DFT results

* Al2PAs [R3m], at 3 GPa: PBEsol a-axis lattice constant 3.895 Å, length of lattice vector c 19.09 Å, crystal density 3.174 g cm⁻³, avg. NN distance r_NN 2.365 Å, shortest P–neighbor distance in the first coordination shell 2.344 Å, maximum first-shell P–neighbour separation r_max 2.367 Å
* tetragonal TiZrHfSiO8 [No. 119]: PBE a-axis lattice constant 6.744 Å, length of lattice vector c 6.214 Å, crystal density 5.566 g cm⁻³, avg. NN distance r_NN 1.794 Å, shortest Si–neighbor distance in the first coordination shell 1.650 Å, maximum first-shell Si–neighbour separation r_max 1.650 Å
* trigonal TiZr [No. 164]: PBEsol a-axis lattice constant 3.035 Å, length of lattice vector c 9.783 Å, crystal density 5.920 g cm⁻³, avg. NN distance r_NN 2.905 Å
* tetragonal Mn4GdB4 [No. 137]: PBE+U a-axis lattice constant 5.102 Å, length of lattice vector c 7.181 Å
* tetragonal SnSiGe2 [No. 115]: PBEsol a-axis lattice constant 4.110 Å, length of lattice vector c 5.851 Å, crystal density 4.906 g cm⁻³, avg. NN distance r_NN 2.485 Å
* AlGaB4N6 [Pm], -3% biaxial strain in the (001) plane: r2SCAN a-axis lattice constant 4.639 Å, lattice constant b 2.682 Å, length of lattice vector c 6.885 Å, crystal density 4.341 g cm⁻³, avg. NN distance r_NN 1.584 Å, shortest N–neighbor distance in the first coordination shell 1.502 Å
* orthorhombic AlGaInP3 [No. 44]: PBEsol a-axis lattice constant 3.946 Å, lattice constant b 3.953 Å, length of lattice vector c 16.83 Å, crystal density 3.851 g cm⁻³, avg. NN distance r_NN 2.398 Å
* tetragonal NbLaSe4 [No. 88], -2% isotropic strain within the (001) plane: PBE a-axis lattice constant 6.612 Å, length of lattice vector c 15.64 Å, crystal density 5.320 g cm⁻³, avg. NN distance r_NN 2.526 Å, shortest Nb–neighbor distance in the first coordination shell 2.418 Å, maximum first-shell Nb–neighbour separation r_max 2.418 Å
* monoclinic RuSTe [No. 8], -1% isotropic strain within the (001) plane: PBEsol a-axis lattice constant 18.44 Å, lattice constant b 3.670 Å, length of lattice vector c 5.191 Å, crystal density 7.396 g cm⁻³, avg. NN distance r_NN 2.394 Å, shortest Te–neighbor distance in the first coordination shell 2.534 Å
* rhombohedral ZrSiC2 [No. 160], +1.6% strain applied along the [0001] axis: PBEsol a-axis lattice constant 3.274 Å, length of lattice vector c 17.16 Å, crystal density 4.484 g cm⁻³, avg. NN distance r_NN 1.981 Å, shortest Zr–neighbor distance in the first coordination shell 2.117 Å, maximum first-shell Zr–neighbour separation r_max 2.273 Å
* monoclinic In4S3Te3 [No. 8]: PBE+D3(BJ) a-axis lattice constant 19.21 Å, lattice constant b 4.036 Å, length of lattice vector c 7.039 Å, crystal density 5.757 g cm⁻³, avg. NN distance r_NN 2.621 Å, lattice angle β of the conventional cell 97.34 deg
* monoclinic InSc2YN4 [No. 10], -0.5% strain applied along the [001] axis: PBE a-axis lattice constant 5.685 Å, lattice constant b 3.314 Å, length of lattice vector c 5.722 Å, crystal density 5.720 g cm⁻³, avg. NN distance r_NN 2.294 Å, shortest In–neighbor distance in the first coordination shell 2.376 Å
* orthorhombic Pb2SbNbO6 [No. 38], +0.8% isotropic strain within the (001) plane: PBEsol a-axis lattice constant 6.078 Å, lattice constant b 4.008 Å, length of lattice vector c 12.92 Å, crystal density 7.650 g cm⁻³, avg. NN distance r_NN 2.063 Å, shortest Sb–neighbor distance in the first coordination shell 2.017 Å
* cubic InCuCs2I6 [No. 225], at 2 GPa: PBE a-axis lattice constant 11.47 Å, crystal density 5.311 g cm⁻³, avg. NN distance r_NN 3.050 Å, shortest Cu–neighbor distance in the first coordination shell 2.777 Å, maximum first-shell Cu–neighbour separation r_max 2.777 Å, change in cell volume -7.844 %
* tetragonal InNi2Ti2 [No. 136]: PBE a-axis lattice constant 6.932 Å, length of lattice vector c 6.245 Å; vs expt.: a = 6.943, c = 6.232 Å (powder, X-ray diffraction)
* TiCo2PtSi4 [Pm], -3% uniaxial strain along [100]: PBE a-axis lattice constant 5.343 Å, lattice constant b 3.372 Å, length of lattice vector c 6.068 Å, crystal density 7.188 g cm⁻³, avg. NN distance r_NN 2.345 Å, shortest Pt–neighbor distance in the first coordination shell 2.432 Å
* monoclinic Sn5Si3 [No. 8]: r2SCAN a-axis lattice constant 16.14 Å, lattice constant b 4.329 Å, length of lattice vector c 7.510 Å, crystal density 4.838 g cm⁻³, avg. NN distance r_NN 2.632 Å, lattice angle β of the conventional cell 117.6 deg
* cubic Cs3Sb: PBE a-axis lattice constant 9.349 Å, crystal density 4.231 g cm⁻³, avg. NN distance r_NN 4.048 Å, shortest Sb–neighbor distance in the first coordination shell 4.048 Å, maximum first-shell Sb–neighbour separation r_max 4.048 Å; vs expt.: a = 9.128 Å (powder), density 4.4 g/cm³ (cubic)
* orthorhombic VNbSi4 [No. 22], at 2.5 GPa: PBE a-axis lattice constant 4.664 Å, lattice constant b 8.224 Å, length of lattice vector c 8.550 Å, crystal density 5.189 g cm⁻³, avg. NN distance r_NN 2.512 Å, mean V-site bond distance (CN = 14) 2.802 Å
* rhombohedral B6N5As [No. 155], at 4.5 GPa: rev-vdW-DF2 a-axis lattice constant 4.604 Å, length of lattice vector c 18.16 Å, crystal density 3.134 g cm⁻³, avg. NN distance r_NN 1.507 Å, shortest As–neighbor distance in the first coordination shell 1.815 Å, maximum first-shell As–neighbour separation r_max 1.815 Å
* Nd2NiO4 [I4/mmm], -2% biaxial strain in the (110) plane: PBEsol a-axis lattice constant 3.814 Å, length of lattice vector c 11.62 Å, crystal density 8.079 g cm⁻³, avg. NN distance r_NN 2.112 Å, shortest Ni–neighbor distance in the first coordination shell 1.907 Å, maximum first-shell Ni–neighbour separation r_max 1.907 Å; vs expt.: unstrained Nd2NiO4 (K2MgF4 type, I4/mmm): a = 3.81, c = 12.31 Å
* rhombohedral FeBiO3 [No. 160]: PBE a-axis lattice constant 5.667 Å, length of lattice vector c 7.173 Å, crystal density 7.813 g cm⁻³, avg. NN distance r_NN 1.982 Å; vs expt.: FeBiO3 (rhombohedral R3c): density 8.33 g/cm³ (powder, X-ray density, XRD Rietveld)
* monoclinic Sn2Ni3Ag2 [No. 8], -1.5% isotropic strain within the (010) plane: PBEsol a-axis lattice constant 11.77 Å, lattice constant b 4.085 Å, length of lattice vector c 5.075 Å, crystal density 9.305 g cm⁻³, avg. NN distance r_NN 2.488 Å, shortest Ag–neighbor distance in the first coordination shell 2.584 Å
* monoclinic Al4LuSrGe4 [No. 10]: PBE a-axis lattice constant 6.921 Å, lattice constant b 4.264 Å, length of lattice vector c 7.448 Å, crystal density 4.994 g cm⁻³, avg. NN distance r_NN 2.649 Å, lattice angle β of the conventional cell 90.05 deg
* orthorhombic Cu2Ni3Co3 [No. 25], +2% isotropic strain within the (100) plane: PBEsol a-axis lattice constant 2.408 Å, lattice constant b 4.984 Å, length of lattice vector c 7.278 Å, crystal density 9.127 g cm⁻³, avg. NN distance r_NN 2.408 Å, shortest Cu–neighbor distance in the first coordination shell 2.408 Å
* monoclinic GeSiO4 [No. 5], at 4 GPa: PBEsol a-axis lattice constant 4.638 Å, lattice constant b 8.748 Å, length of lattice vector c 8.049 Å, crystal density 3.351 g cm⁻³, avg. NN distance r_NN 1.657 Å, mean Ge-site bond distance (CN = 4) 1.753 Å
* monoclinic AlGaAs2 [No. 8], -1.5% strain applied along the [100] axis: PBEsol a-axis lattice constant 25.96 Å, lattice constant b 4.043 Å, length of lattice vector c 6.976 Å, crystal density 4.488 g cm⁻³, avg. NN distance r_NN 2.444 Å, shortest Ga–neighbor distance in the first coordination shell 2.446 Å
* Sm2Co3Zn9 [Cmcm]: PBE a-axis lattice constant 12.58 Å, lattice constant b 7.751 Å, length of lattice vector c 9.252 Å
* MgCdTe2 [P3m1]: PBEsol a-axis lattice constant 4.576 Å, length of lattice vector c 7.463 Å, crystal density 4.810 g cm⁻³, avg. NN distance r_NN 2.796 Å, shortest Te–neighbor distance in the first coordination shell 2.786 Å, maximum first-shell Te–neighbour separation r_max 2.815 Å
* ZrO2 [P42/nmc], at 2 GPa: PBE a-axis lattice constant 3.612 Å, length of lattice vector c 5.247 Å, crystal density 5.978 g cm⁻³, avg. NN distance r_NN 2.079 Å; vs expt.: ZrO2 (P42/nmc) at ambient pressure: a = 3.596, c = 5.177 Å (diffraction); ZrO2 (tetragonal, P42/nmc) at ambient pressure: density 6.1 g/cm³ (high-temperature form)
* rhombohedral TiSrY2O6 [No. 155]: PBEsol a-axis lattice constant 5.812 Å, length of lattice vector c 14.91 Å, crystal density 4.672 g cm⁻³, avg. NN distance r_NN 2.023 Å, shortest Y–neighbor distance in the first coordination shell 2.132 Å, maximum first-shell Y–neighbour separation r_max 2.391 Å
* KScHf2O6 [Amm2]: PBE a-axis lattice constant 8.200 Å, lattice constant b 5.704 Å, length of lattice vector c 5.986 Å, crystal density 6.370 g cm⁻³, avg. NN distance r_NN 2.095 Å, shortest K–neighbor distance in the first coordination shell 2.853 Å